Formula & Space group & Case & Method & Remark & Result & expt. \\
\hline
ZrTiMoO6 & Cm & - & PBEsol+DMFT & - & computed E_g 0.00 eV & - \\
hexagonal TiWIr6 & No. 187 & - & SevenNet-0 (machine-learned potential) & - & lowest optical phonon frequency at Γ (imaginary shown as negative) 59.24 cm-1 & - \\
cubic Cs2RbRhO6 & No. 225 & -1% (001) biaxial strain & r²SCAN & doubtful: the average over energy may be far from the value at the Fermi level itself, and can even change the other way & average DOS within approximately ±0.2 eV of the Fermi level 1.202 states/eV per atom & - \\
tetragonal GdAgOS & No. 129 & fixed GdAgOSe cell & PBEsol & - & m_e* 0.23 m0 & - \\
monoclinic Y6Ag4AlGa & No. 12 & +2.4% (010) biaxial strain & HSE06 & - & average DOS within approximately ±0.4 eV of the Fermi level 0.605 states/eV per atom; total energy per atom referenced to zero strain 9.190 meV/atom; average in-plane stress (σ_xx + σ_yy)/2 (tensile > 0) 2.479 GPa & - \\
orthorhombic tantalum digermanide & No. 62 & - & PBEsol & - & cell volume per atom 16.6 Å3/atom & TaGe2 (P6222): volume = 15.79 Å³/atom (diffraction) \\
HfTi2C2 & P3m1 & at 2.5 GPa & LAK & - & computed E_g 0.00 eV & - \\
rhombohedral Sn4SO7 & No. 146 & - & HSE06 & - & computed E_g 1.49 eV & - \\